Ge2Bi2S5 (space group P-3m1), +1.2% biaxial strain in the (0001) plane / LDA / volume 22.1 Å³/atom
Sc2MoS (space group R-3m) / r²SCAN / energy of formation -0.76 eV/atom
Au$_{6}$ScZn (space group C2/m), C2/m ordered phase / PBEsol / volume 17.0 Å³/atom
As$_{2}$Bi$_{2}$Hf$_{3}$Zr (space group P3m1) / r²SCAN / bulk modulus 111 GPa
CoGeNi$_{3}$Ru$_{2}$Si$_{5}$ (space group P4mm) / MACE-MPA-0 (machine-learned potential) / lowest optical phonon at the zone centre (negative if imaginary) 65.92 cm⁻¹
AlGa$_{3}$La$_{4}$O$_{12}$ (space group P$\bar{1}$) / PBEsol / bulk modulus 175 GPa
Ca3Ti2O7 (space group Cmc21), at 20 GPa / HSE06 / calculated band gap 4.25 eV; vs expt.: Ca3Ti2O7 (Cmc21) at ambient pressure: band gap 3.94 eV (single crystal, 300 K, optical absorption)
Cu$_{2}$Si$_{2}$Zn (space group C2/m) / revTPSS (remark: doubtful: it includes the strain energy of another functional's geometry) / energy of formation 0.08 eV/atom
Au$_{2}$FeO$_{8}$Ru (space group I$\bar{4}$) / HSE06 / calculated band gap 0.00 eV
Ag$_{3}$PS$_{4}$ (space group I$\bar{4}$2m), -1% equibiaxial strain in (001) / HSE06 / calculated smallest direct gap 2.579 eV / energy relative to the unstrained cell 0.729 meV/atom / mean in-plane stress, positive in tension -0.505 GPa; vs expt.: unstrained Ag3PS4 (Pmn21): band gap 2.43 eV (powder, diffuse reflectance)
AuCuIn2Sn4 (space group P3m1) / PET-MAD-S 1.6 (machine-learned potential) / shear modulus (Hill average) 14.97 GPa / Young's modulus (Hill average) 41.44 GPa / elastic constant C11 83.66 GPa / elastic constant C12 48.66 GPa / elastic constant C13 47.62 GPa / elastic constant C33 83.21 GPa
MoS$_{6}$SnZr (space group P3m1) / rVV10 / volume 21.6 Å³/atom
Pt3Te2 (space group R32), -0.75% biaxial strain in the (11-20) plane / r²SCAN / volume 21.1 Å³/atom
La$_{2}$NiO$_{6}$V (space group R$\bar{3}$), at 4.5 GPa / LDA / net moment 0.10 μB/atom
UAgSi (space group P63/mmc) / PBEsol / net moment 0.77 μB/atom
KLi$_{2}$Na$_{2}$Rb$_{3}$Te$_{4}$ (space group Fmm2) / PBEsol / energy of formation -1.00 eV/atom
MoN$_{2}$Ti (space group Pmm2) / PBEsol / energy of formation -1.30 eV/atom
C$_{16}$H$_{22}$N$_{2}$O$_{4}$S (space group P1) / HSE06+D3(BJ) / calculated smallest direct gap 2.634 eV / hole mass (harmonic mean over directions) 2.029 m_e
CuF$_{2}$LiPb$_{2}$S$_{2}$ (space group P$\bar{4}$m2) / SevenNet-0 (machine-learned potential) / bulk modulus 55 GPa
β-RuTa, at 3 GPa / LAK / density of states within about 0.2 eV of the Fermi level 1.508 states/eV per atom / mean Fermi velocity 3.418 10⁵ m/s
KRuS$_{3}$ (space group R$\bar{3}$m) / rVV10 / volume 22.7 Å³/atom
C$_{6}$H$_{4}$F$_{8}$N$_{2}$O$_{6}$ (space group P$\bar{1}$), +0.8% equibiaxial strain in (100) / r2SCAN+D3(BJ) (remark: doubtful) / hole mass (harmonic mean over directions) 6.391 m_e
Au$_{2}$KP (space group I$\bar{4}$2d), -1.5% equibiaxial strain in (001) / r²SCAN / hole mass (harmonic mean over directions) 0.261 m_e / energy relative to the unstrained cell 1.162 meV/atom / mean in-plane stress, positive in tension -0.392 GPa
cubic perovskite BaMoO3 (space group Pm-3m) / PBEsol / density 7.246 g/cm³ / mean distance to the nearest neighbour 2.171 Å / lattice constant a 4.010 Å / mean distance from the Mo site to its 6 nearest neighbours 2.005 Å; vs expt.: density 7.079 g/cm³ (perovskite type, X-ray cell volume), a = 4.04 Å (cubic perovskite)
CoPd2NiGe8 (space group C2) / PBEsol / density of states within about 0.4 eV of the Fermi level 0.361 states/eV per atom
Ba$_{6}$O$_{8}$Sn (space group Fm$\bar{3}$m), (001) plane strained biaxially by +3%, remaining dimensions unchanged / HSE06 / calculated band gap 2.79 eV
BeCd$_{3}$S$_{2}$Te$_{2}$ (space group Pm), -1.5% equibiaxial strain in (001) / r²SCAN / volume 26.4 Å³/atom
Ruddlesden–Popper Ba$_{3}$Hf$_{2}$S$_{7}$ (space group I4/mmm) / SCAN+rVV10 / calculated band gap 1.00 eV
BeCu$_{2}$Se$_{4}$Sn (space group Ama2) / r²SCAN / density 5.453 g/cm³ / mean distance to the nearest neighbour 2.323 Å / lattice constant a 7.872 Å / lattice constant b 7.987 Å / lattice constant c 11.06 Å
Mo$_{4}$Ta$_{3}$ (space group I4/mmm) / EAM (force field) / volume 16.5 Å³/atom
SrCd2As2 (space group P-3m1), +1.6% uniaxial strain along [0001], other dimensions held / HSE06@PBE / calculated band gap 0.72 eV
Ga$_{2}$Mo$_{3}$Ru$_{3}$ (space group R3m) / PBEsol / energy of formation -0.11 eV/atom